Simulation summary

Task: estimate the DFT-PBEsol result for CrFeB₈ (P2/m) (-2.4% isotropic strain within the (001) plane) (remark: doubtful: the average over energy may be far from the value at the Fermi level itself, and can even change the other way).
Answer: density of electronic states g(E) within roughly 0.2 eV on either side of the Fermi level 0.246 states/eV per atom

Task: estimate the GFN1-xTB (tight binding) result for WSSe (P6̄m2) (-1% isotropic strain within the (0001) plane).
Answer: computed smallest valence-to-conduction band gap at the same k-point 1.407 eV
In the lab, WSSe (alloy, P63/mmc) shows an optical gap of 1.77 eV (1 layer, micro-photoluminescence peak).

Q: What does PET-OMAD-S (machine-learned potential) give for AuB3P3 (Pm)?
A: The cell volume per atom is 16.2 Å³ per atom.

Task: estimate the DFT-PBEsol result for ordered CaSnSe₁.₅Te₁.₅ (Cm).
Answer: average distance from the Sn site to its 6 nearest neighbors 3.061 angstrom

Task: estimate the DFT-PBE result for pyrochlore Bi₂Sn₂O₇ (Fd3̄m) (+1% axial strain in the [001] direction) (remark: doubtful).
Answer: hole eff. mass (directional harmonic avg.) 3.457 mₑ

Task: estimate the DFT-PBEsol result for Pt2Si (P-62m) (+3.6% uniaxial strain along [0001]).
Answer: density of electronic states g(E) within roughly 0.2 eV on either side of the Fermi level 0.218 states/eV per atom

Q: What does PET-MAD-S 1.6 (machine-learned potential) give for Ti₂P₄S (P6̄m2)?
A: The cell volume per atom is 21.9 Å³ per atom.

Q: What does LAK give for Pb₂HfSnO₆ (P4/mmm) (external pressure of 5 GPa)?
A: The computed band gap is 3.20 eV.

Q: What does optB86b-vdW give for ordered Sn₀.₁Si₀.₄Ge₀.₅ (I4̄) (uniaxial strain ∥ [001]: +1%, transverse dimensions constant)?
A: The hole eff. mass (directional harmonic avg.) is 0.118 mₑ.

Q: What does DFT-PBEsol give for NbVO₅ (Cm) ((001) plane strained biaxially by +3%, remaining dimensions unchanged)?
A: The hole eff. mass (directional harmonic avg.) is 2.283 mₑ, the strain-induced change in total energy is 27.29 meV atom⁻¹ and the avg. in-plane stress (+ = tension) is 10.31 GPa.

Q: What does DFT-PBE give for Sc₂AlN₃ (I4̄m2) (remark: doubtful)?
A: The hole eff. mass (directional harmonic avg.) is 4.553 mₑ.

Q: What does DFT-r2SCAN give for TaNb₂P₃ (Fdd2)?
A: The unit-cell parameter a is 4.713 angstrom, the b-axis lattice constant is 14.14 angstrom, the lattice constant c is 11.43 angstrom, the calculated density is 8.019 g/cm^3, the mean nearest-neighbour (NN) spacing is 2.533 angstrom and the shortest bond length from P to its first coordination sphere is 2.533 angstrom.

Q: What does DFT-r2SCAN give for NbW₂Mo (Pm)?
A: The density of electronic states g(E) within roughly 0.2 eV on either side of the Fermi level is 0.390 states/eV per atom and the average band velocity magnitude at EF is 7.785 10⁵ m/s.

Task: estimate the PET-OMat-S (machine-learned potential) result for Mg₂PbSn₂S₅ (I4/mmm) (+2% isotropic strain within the (001) plane).
Answer: strain-induced change in total energy 6.948 meV atom⁻¹ and avg. in-plane stress (+ = tension) 2.289 GPa

Q: What does DFT-PBE give for ordered In₀.₅Ga₀.₅N (P3m1) (-1.5% isotropic strain within the (112̄0) plane) (remark: doubtful: the gap is so narrow that the bands may be inverted)?
A: The hole eff. mass (directional harmonic avg.) is 0.124 mₑ.

Q: What does rigid-ion Morse (force field) give for MgSiO₃ (C2/m) (+1.5% isotropic strain within the (001) plane)?
A: The strain-induced change in total energy is 4.185 meV atom⁻¹ and the avg. in-plane stress (+ = tension) is 4.275 GPa.

Q: What does DFT-PBEsol give for zinc-blende CdS (F-43m) (-3% uniaxial strain along [001])?
A: The strain-induced change in total energy is 1.886 meV atom⁻¹ and the uniaxial stress (tension positive) is -0.740 GPa.

Q: What does MACE-MPA-0+D3(BJ) (machine-learned potential) give for Sn4S5Se3 (P3m1) (-4.5% biaxial strain in the (0001) plane, other dimensions held)?
A: The strain-induced change in total energy is 53.09 meV atom⁻¹ and the avg. in-plane stress (+ = tension) is -8.816 GPa.

Q: What does DFT-PBE give for BiTe (Fm-3m) (+1.5% biaxial strain in the (110) plane, other dimensions held)?
A: The minimum optical phonon frequency ω_min at the Γ point (imaginary modes negative) is 78.59 cm^-1.

Q: What does PET-MAD-S 1.6+D3(BJ) (machine-learned potential) give for AgPO₃ (Fd3̄m)?
A: The cell volume per atom is 9.6 Å³ per atom.
As measured, AgPO3 (P21/c) has a volume of 13.24 Å³/atom (293 K, diffraction).

Task: estimate the AM05 result for ordered Mg₀.₅Hg₀.₅F₂ (Cmmm) (remark: doubtful: it includes the strain energy of another functional's geometry).
Answer: heat of formation -2.32 eV per atom

Q: What does revPBE give for SiO2 (I41/amd)?
A: The computed band gap is 5.76 eV.
Experiment gives SiO2 (phase not stated) a band gap of 8.6 eV (bulk).

Q: What does PET-OMAD-S+D3(BJ) (machine-learned potential) give for ordered CsAuI₁.₅Cl₁.₅ (Fmm2)?
A: The heat of formation is -1.06 eV per atom.

Task: estimate the DFT-PBE result for a sheet of Sb2S3 (+2.25% biaxial strain in its plane).
Answer: computed band gap 1.15 eV

Task: estimate the DFT-PBE result for CoB (Cmcm) (+1.2% uniaxial strain along [100]) (remark: without LO-TO splitting).
Answer: highest phonon wavenumber at q = 0 (without LO–TO splitting) 693 cm^-1

Task: estimate the PET-OMAD-S (machine-learned potential) result for ordered Sn₀.₀₆₂₅Ge₀.₀₆₂₅Si₀.₈₇₅ (P4̄2m).
Answer: cell volume per atom 20.9 Å³ per atom

Task: estimate the PBE0@PBE result for LaYAlGaO₆ (R3) (-3% isotropic strain within the (0001) plane).
Answer: computed band gap 7.56 eV

Q: What does PBE+D3(BJ) give for ordered W₀.₇₅Mo₀.₂₅Se₀.₇₅Te₁.₂₅ (Pm) (uniaxial strain ∥ [010]: +1.6%, transverse dimensions constant)?
A: The density of electronic states g(E) within roughly 0.4 eV on either side of the Fermi level is 0.292 states/eV per atom, the strain-induced change in total energy is 2.335 meV atom⁻¹ and the uniaxial stress (tension positive) is 2.214 GPa.

Task: estimate the WC result for NaAgIBr (R3m).
Answer: cell volume per atom 27.3 Å³ per atom

Task: estimate the DFT-PBEsol result for LiNbS₂ (P6̄m2) (-1% isotropic strain within the (0001) plane).
Answer: εzz (z normal to the (0001) plane) 0.611 %

Q: What does DFT-r2SCAN give for antiperovskite La3AlN (Pm-3m) (remark: doubtful: it includes the strain energy of another functional's geometry)?
A: The heat of formation is -0.91 eV per atom.

Task: estimate the DFT (LDA) result for ordered Ge₁.₅Si₁.₅N₄ (Imm2).
Answer: cell volume per atom 8.9 Å³ per atom